LaYAl2O6 (I-42m, no. 121); HSE06@PBE; calculated minimum direct band gap: 5.465 eV
InGaAlN3 (P3m1, no. 156), +0.75% (11-20) biaxial strain; DFT-PBEsol; calculated minimum direct band gap: 1.563 eV
Mo2Se3Te (P3m1, no. 156), -1% (0001) biaxial strain; PBE0; calculated minimum direct band gap: 2.281 eV; vs measured: Mo2Se3Te (alloy, P63/mmc): optical gap 1.42 eV (1 layer, photoluminescence peak)
alpha-cesium chloride; DFT-PBEsol; calculated minimum direct band gap: 5.223 eV; vs measured: band gap 8.2 eV